DFT results

- C25H20BrNO3 (space group P1), at 1.5 GPa: rVV10 a-axis lattice constant 6.696 angstrom, lattice parameter b 9.765 angstrom, c 15.74 angstrom, density 1.644 g/cm^3, mean NN distance 1.167 angstrom, minimum first-shell distance around H 1.082 angstrom
- intermetallic FeCo$_2$Sn (space group P4/mmm), (001) biaxial strain, ε = +1.6%: PBEsol a-axis lattice constant 4.123 angstrom, c 3.056 angstrom, density 9.345 g/cm^3, mean NN distance 2.566 angstrom, minimum first-shell distance around Fe 2.566 angstrom, maximum first-shell bond length around iron 3.056 angstrom
- Nb5Ni2 (space group I4/mmm), at 4 GPa: r²SCAN a-axis lattice constant 3.203 angstrom, c 21.29 angstrom, density 8.848 g/cm^3, mean NN distance 2.681 angstrom, minimum first-shell distance around Ni 2.590 angstrom, maximum first-shell bond length around nickel 2.619 angstrom
- intermetallic NbNi$_2$Al$_8$ (space group Immm), (100) biaxial strain, ε = +4.5%: r²SCAN a-axis lattice constant 3.707 angstrom, lattice parameter b 7.493 angstrom, c 12.30 angstrom, density 4.142 g/cm^3, mean NN distance 2.590 angstrom, minimum first-shell distance around Ni 2.529 angstrom
- InGa$_3$PBi$_3$ (space group Pmm2): r²SCAN a-axis lattice constant 4.362 angstrom, lattice parameter b 8.882 angstrom, c 6.207 angstrom, density 6.779 g/cm^3, mean NN distance 2.608 angstrom
- tantalum vanadium oxide TaVO$_5$ (space group Pmc2$_1$), (001) biaxial strain, ε = +3%: PBEsol a-axis lattice constant 3.497 angstrom, lattice parameter b 12.01 angstrom, c 5.381 angstrom, density 4.582 g/cm^3, mean NN distance 1.776 angstrom, minimum first-shell distance around Ta 1.826 angstrom
- SnPt$_3$S$_4$Se$_4$ (space group P3m1), under 2 GPa: r²SCAN+D3(BJ) a-axis lattice constant 3.658 angstrom, c 20.57 angstrom, density 7.995 g/cm^3, mean NN distance 2.489 angstrom, minimum first-shell distance around S 2.407 angstrom, maximum first-shell bond length around sulfur 2.567 angstrom
- scandium oxide Sc$_2$O$_3$ (space group Pbca), (100) biaxial strain, ε = +3.6%: HSE06 a-axis lattice constant 5.182 angstrom, lattice parameter b 5.751 angstrom, c 16.02 angstrom, density 3.837 g/cm^3, mean NN distance 2.058 angstrom, minimum first-shell distance around O 2.049 angstrom; vs experiment: unstrained Sc2O3 (cubic, Ia-3): density 3.86 g/cm³ (293 K)
- rubidium samarium oxide RbSmO$_2$ (space group R$\bar{3}$m): PBEsol a-axis lattice constant 3.557 angstrom, c 19.28 angstrom, density 6.317 g/cm^3, mean NN distance 2.492 angstrom; vs experiment: a = 3.595, c = 19.55 Å (diffraction)
- copper aluminum sulfide CuAlS$_2$ (space group Fdd2): r²SCAN (remark: doubtful: a label or description may not fit the structure that was computed) a-axis lattice constant 7.483 angstrom, lattice parameter b 7.488 angstrom
- Ni2AuZn (space group P4/mmm): PBEsol a-axis lattice constant 3.759 angstrom, c 3.582 angstrom, density 12.46 g/cm^3, mean NN distance 2.596 angstrom, minimum first-shell distance around Ni 2.596 angstrom, maximum first-shell bond length around nickel 2.658 angstrom
- LiAlSiGeO$_6$ (space group P2): HSE06 a-axis lattice constant 5.306 angstrom, lattice parameter b 5.613 angstrom, c 5.344 angstrom, density 2.768 g/cm^3, mean NN distance 1.695 angstrom, interaxial angle β in the conventional cell 119.6 degrees
- C$_{12}$H$_7$NO$_3$ (space group P$\bar{1}$): HSE06+D3 a-axis lattice constant 6.823 angstrom, lattice parameter b 7.121 angstrom, c 10.46 angstrom, density 1.541 g/cm^3, mean NN distance 1.178 angstrom, minimum first-shell distance around C 1.079 angstrom
- magnesium gold indium sulfide Mg$_2$AuInS$_4$ (space group Fmm2): PBEsol a-axis lattice constant 8.125 angstrom, lattice parameter b 8.126 angstrom, c 11.13 angstrom, density 4.417 g/cm^3, mean NN distance 2.453 angstrom
- Mo2Co (space group I4/mcm), -1.5% uniaxial strain along [110]: r²SCAN a-axis lattice constant 5.880 angstrom, c 4.778 angstrom, density 10.09 g/cm^3, mean NN distance 2.478 angstrom, minimum first-shell distance around Mo 2.506 angstrom, maximum first-shell bond length around molybdenum 3.164 angstrom
- intermetallic ScNiLiAl (space group F$\bar{4}$3m): r²SCAN a-axis lattice constant 6.151 angstrom, density 3.926 g/cm^3, mean NN distance 2.663 angstrom
- lithium manganese copper oxide Li$_{14}$MnCuO$_9$ (space group P3): r²SCAN a-axis lattice constant 5.746 angstrom, c 7.937 angstrom, density 2.631 g/cm^3, mean NN distance 1.898 angstrom, minimum first-shell distance around Li 1.860 angstrom, maximum first-shell bond length around lithium 2.505 angstrom
- C$_{14}$H$_{10}$Br$_2$ (space group P2$_1$/c), under 0.5 GPa: HSE06+D3 a-axis lattice constant 5.557 angstrom, lattice parameter b 16.57 angstrom, c 7.077 angstrom, density 1.953 g/cm^3, mean NN distance 1.188 angstrom, minimum first-shell distance around Br 1.901 angstrom
- PtSSe (space group P3m1): r²SCAN+D3(BJ) a-axis lattice constant 3.636 angstrom, c 20.76 angstrom, density 8.554 g/cm^3, mean NN distance 2.445 angstrom, minimum first-shell distance around S 2.407 angstrom, maximum first-shell bond length around sulfur 2.418 angstrom
- α-Bi$_2$SeO$_5$, (010) biaxial strain, ε = +4.5%: r²SCAN+D3(BJ) a-axis lattice constant 11.87 angstrom, lattice parameter b 15.80 angstrom, c 5.727 angstrom, density 7.138 g/cm^3, mean NN distance 1.926 angstrom, minimum first-shell distance around Se 1.702 angstrom; vs experiment: Bi2SeO5 (Aem2): a = 11.425, b = 16.244, c = 5.487 Å (293 K, diffraction, on the paper's own axes)
- La4PSe3 (space group I4/mmm), +1.5% biaxial strain in the (001) plane: r²SCAN a-axis lattice constant 6.185 angstrom, c 12.15 angstrom, density 5.884 g/cm^3, mean NN distance 3.003 angstrom, minimum first-shell distance around Se 3.038 angstrom, maximum first-shell bond length around selenium 3.150 angstrom
- TaPd7 (space group Fm-3m): r²SCAN a-axis lattice constant 7.852 angstrom, density 12.70 g/cm^3, mean NN distance 2.776 angstrom
- intermetallic CoPdNi$_4$ (space group C2/m), uniaxial strain ε = -1.5% along [100]: PBEsol a-axis lattice constant 10.63 angstrom, lattice parameter b 2.546 angstrom, c 5.086 angstrom, density 9.936 g/cm^3, mean NN distance 2.451 angstrom, minimum first-shell distance around Pd 2.537 angstrom
- tin germanide SnGe$_5$ (space group Cm), under 0.5 GPa: r²SCAN a-axis lattice constant 15.29 angstrom, lattice parameter b 4.091 angstrom, c 9.794 angstrom, density 5.434 g/cm^3, mean NN distance 2.482 angstrom, minimum first-shell distance around Ge 2.428 angstrom
- gamma-GaSe (space group R3m), uniaxial strain ε = +1.6% along [1$\bar{1}$00]: HSE06+D3 a-axis lattice constant 3.801 angstrom, c 24.41 angstrom, density 4.896 g/cm^3, mean NN distance 2.455 angstrom, minimum first-shell distance around Se 2.460 angstrom, maximum first-shell bond length around selenium 2.473 angstrom; vs experiment: unstrained GaSe (hexagonal): density 5.03 g/cm³ (300 K); unstrained GaSe (hexagonal, c = 23.86 polytype, R3m): a = 3.74, c = 23.86 Å
- C$_{14}$H$_8$Se$_2$ (space group Pbca), under 2 GPa: HSE06+D3 a-axis lattice constant 6.330 angstrom, lattice parameter b 8.647 angstrom, c 18.08 angstrom, density 2.243 g/cm^3, mean NN distance 1.225 angstrom, minimum first-shell distance around Se 1.866 angstrom; vs experiment: C14H8Se2 (Pbca): a = 6.542, b = 9.1, c = 19.268 Å (293 K, diffraction, on the paper's own axes)
- intermetallic SrYZn$_2$Ga$_2$ (space group P$\bar{3}$m1): r²SCAN a-axis lattice constant 4.460 angstrom, c 7.800 angstrom, density 5.522 g/cm^3, mean NN distance 2.794 angstrom
- zirconium ruthenium germanide Zr$_2$RuGe$_2$ (space group P4/mbm), uniaxial strain ε = +0.5% along [110]: r²SCAN a-axis lattice constant 6.488 angstrom, c 4.161 angstrom, density 8.132 g/cm^3, mean NN distance 2.592 angstrom, minimum first-shell distance around Zr 2.709 angstrom, maximum first-shell bond length around zirconium 3.399 angstrom
- intermetallic NiAg$_2$Cu$_4$ (space group R3m): r²SCAN a-axis lattice constant 2.666 angstrom, c 44.71 angstrom, density 9.565 g/cm^3, mean NN distance 2.541 angstrom, minimum first-shell distance around Ni 2.468 angstrom, maximum first-shell bond length around nickel 2.702 angstrom
- 1T-HfTe2 (space group P-3m1), -2.4% biaxial strain in the (0001) plane: r²SCAN+D3(BJ) a-axis lattice constant 3.870 angstrom, c 6.838 angstrom, density 8.120 g/cm^3, mean NN distance 2.859 angstrom, minimum first-shell distance around Hf 2.859 angstrom, maximum first-shell bond length around hafnium 2.859 angstrom; vs experiment: unstrained HfTe2 (octahedral coordination, P-3m1): a = 3.949, c = 6.651 Å
- intermetallic Rh$_2$CoSn (space group I4/mmm): PBEsol a-axis lattice constant 3.995 angstrom, c 7.143 angstrom, density 11.17 g/cm^3, mean NN distance 2.679 angstrom; vs experiment: a = 4.114, c = 6.906 Å (tetragonal, 293 K)
- Ga$_3$BP$_4$ (space group I$\bar{4}$2m), under 12 GPa: r²SCAN a-axis lattice constant 5.061 angstrom, c 20.15 angstrom, density 4.426 g/cm^3, mean NN distance 2.079 angstrom, minimum first-shell distance around P 1.957 angstrom, maximum first-shell bond length around phosphorus 1.973 angstrom